Simulation summary

Crystal; Space group; System; Theory; Remark; Result; experiment
tetragonal Cs2MgBr4; I4/mmm; -; HSE06; -; "computed smallest direct gap 5.102 eV; harmonic mean of the directional hole effective masses 1.603 m_0"; -
rhombohedral In4AlAs3Sb2(11-20); R3m; 8.7 Å slab; HSE06; -; computed smallest direct gap 1.482 eV; -
orthorhombic LiTaO3; Cmcm; -; HSEsol; -; computed smallest direct gap 5.275 eV; LiTaO3 (R3c): smallest direct gap 4.9 eV (298 K)
orthorhombic Ga5PSb4(010); Imm2; 10.6 Å slab; HSE06; -; computed smallest direct gap 1.214 eV; -
hexagonal Li6AsSb; P-6m2; -; rVV10; -; computed smallest direct gap 1.609 eV; -
monoclinic MgAgInSe3(010); Cm; 4.2 Å slab; r2SCAN; -; computed smallest direct gap 2.113 eV; -
LaSF; P-6m2; (11-20) surface, 12.3 Å film; LDA; -; computed smallest direct gap 1.736 eV; bulk LaSF (P4/nmm): band gap 2.71 eV (powder, diffuse reflectance)
tetragonal MgCd2Hg2Se5(100); I-4m2; 4.3 Å slab; HSE06; -; computed smallest direct gap 2.277 eV; -
tetragonal CdGeN2(110); I-42d; 3.5 Å slab; HSE06; -; computed smallest direct gap 2.776 eV; -
InAl2As3; Pmn21; (010) surface, 12.4 Å film; HISS; -; computed smallest direct gap 2.212 eV; -
rhombohedral CaHgI2(11-20); R-3m; 19.7 Å slab; HSE06; -; computed smallest direct gap 3.889 eV; -
orthorhombic CdHg4STe4(100); Imm2; 9.0 Å slab; r2SCAN; -; computed smallest direct gap 1.075 eV; -
triclinic Pb5Sn2S7(001); P-1; 9.2 Å slab; HSE06; -; computed smallest direct gap 1.184 eV; -
tetragonal CdZn2SeTe2; I-4m2; -; r2SCAN+D4; -; computed smallest direct gap 1.339 eV; -
tetragonal Rb2TeCl2Br4; I4/m; -; HSE06; -; computed smallest direct gap 3.100 eV; -
orthorhombic HfSnS3Se; Imm2; -; LDA; doubtful: the gap is so narrow that the bands may be crossed or inverted; computed smallest direct gap 0.058 eV; -